At the HSE06 hybrid DFT level, K₃GeTe₃ (C2/m, #12) shows a computed E_gap of 1.95 eV. At the r2SCAN meta-GGA level, BaGeTeO₆ (P-6c2, #188) shows a computed E_gap of 3.86 eV. At the HSE06 hybrid DFT level, Ga₃₂Al₁₅AsO₇₂ (P3, #143) shows a computed E_gap of 3.29 eV. At the HSE06 hybrid DFT level, KGd₂CuS₄ (Cmcm, #63) shows a computed E_gap of 1.92 eV. At the HSE06+D3 level, ZnGa₂GeN₄ (Pmn2₁, #31) shows a computed E_gap of 3.41 eV. As measured, ZnGa2GeN4 (alloy, P63mc) has a band gap of 3.02 eV. According to r²SCAN+U, Bi₇Cu₁₆O₂₈(PO₄) (C2, #5) has a computed E_gap of 0.26 eV. According to DD-RSH-CAM with spin-orbit coupling, BeGeAs2 (I-42d) has a computed E_gap of 1.17 eV. According to HSE06 hybrid DFT, PtBrCl (R-3m, #166) has a computed E_gap of 2.76 eV. According to HSE06 hybrid DFT, ScTaO4 (P21/c) has a computed E_gap of 5.46 eV. According to HSE06 hybrid DFT, MgSc2Zr4O12 (P-1) has a computed E_gap of 5.56 eV. At the DD-RSH-CAM with spin-orbit coupling level, beta-cadmium diphosphide (P4₃2₁2, #96) shows a computed E_gap of 2.19 eV. In the lab, it shows a band gap of 2.02 eV (single crystal, 293 K). At the HSE06 hybrid DFT level, TcGaSi (I4mm) shows a computed E_gap of 1.04 eV.